DFT results

tetragonal Fe3Mn (space group No. 123); PBEsol; magnetic moment per atom 1.72 μB/atom
PtPdSi2 (space group Cc); PBE; V/N 15.4 Å3/atom
rhombohedral Sn3CdS2Se2 (space group No. 166), -0.5% biaxial strain parallel to (0001); LDA; V/N 23.1 Å3/atom
tetragonal Mo2TaTi (space group No. 123); PET-OMat-S (machine-learned potential); elastic stiffness c44 7.65 GPa; ν (Hill average) 0.446; longitudinal wave speed c_L in a polycrystal 4.496 km/s; polycrystalline shear wave velocity 1.402 km/s; Debye temperature from elastic constants 187.2 K
ScTiO3 (space group R-3c); PBEsol; crystal density 4.378 g/cm^3; average nearest-neighbor distance 2.001 angstrom; lattice parameter a 5.365 angstrom; lattice parameter c 12.85 angstrom; mean bond length between the Ti site and its 6 nearest neighbours 1.994 angstrom
chalcopyrite magnesium germanium arsenide, in the unit cell of MgSiAs2; PBEsol; calculated band gap 0.92 eV
monoclinic GaFe3Mo3Ge (space group No. 6); PBEsol (remark: doubtful: it includes the strain energy of another functional's geometry); E_f 0.01 eV/atom
orthorhombic lithium hydrogen sulfide (LiHS) (space group No. 26), under uniaxial strain of -1% in the [010] direction; HSE06@PBE; calculated E_g (direct) 4.567 eV
monoclinic BiSbS3 (space group No. 12); LDA; calculated E_g (direct) 0.524 eV
ordered Hf0.5Zr0.5S2, two-dimensional (2D) nanosheet, ε_biax = +1.5% in plane; MS2; ionization potential 6.84 eV
CsRbZrBr3I3 (space group C2); PET-OMAD-S (machine-learned potential); bulk modulus 10 GPa
L12 PtCo3, external pressure of 20 GPa; SevenNet-l3i5 (machine-learned potential) (remark: without LO-TO splitting); ω_max(Γ) 271 cm⁻¹
wurtzite indium(III) phosphide; TPSS; V/N 26.3 Å3/atom [experiment: InP (F-43m): volume = 25.27 Å³/atom (diffraction)]
zincblende gallium(III) phosphide (space group No. 216); revPBE (remark: without LO-TO splitting); ω_max(Γ) 347 cm⁻¹ [experiment: highest zone-centre phonon = 364.2 cm⁻¹ (far-infrared ellipsometry)]
trigonal Al3Pt2 (space group No. 164), -2.4% biaxial strain parallel to (0001); MEAM (force field) (remark: without LO-TO splitting); ω_max(Γ) 430 cm⁻¹
hexagonal ordered Si0.5Sn0.5 (space group No. 194); PBEsol (remark: doubtful: it includes the strain energy of another functional's geometry); E − E(P2/c) 108.5 meV per atom